First-principles data

compound; symmetry; functional; V/N [A^3/atom]; measured
zinc-blende BeSe; F-43m; PBEsol; 16.9; -
GeP4Rb4S12; C2/c; rev-vdW-DF2; 26.9; volume 27.35 Å³/atom (293 K, diffraction)
KInSe2; C2/c; PBEsol; 31.4; volume 31.17 Å³/atom (diffraction)
lorándite AsS2Tl; -; r²SCAN; 27.1; volume 25.73 Å³/atom (diffraction)
berthierite (FeSb2S4); Pnma; PBEsol; 18.9; volume 21.77 Å³/atom (diffraction)
B15Na; Imma; revPBE; 8.0; volume 7.92 Å³/atom (diffraction)
LiCu3TiS4; P-43m; HSE06+D3; 17.4; -
B2 AuY; -; vdW-DF-cx; 22.5; volume 22.54 Å³/atom (diffraction)
B19 PdTi; Pmma; r²SCANh; 15.5; PdTi (Pm-3m): volume 16.08 Å³/atom (diffraction)
Al14Ca12O33; I-4; BEEF-vdW; 15.1; -
Ruddlesden-Popper Ba2S4Zr; -; r²SCAN; 28.1; -
chalcopyrite CuInS2; I-42d; vdW-DF3-opt2; 21.4; volume 21.22 Å³/atom (diffraction)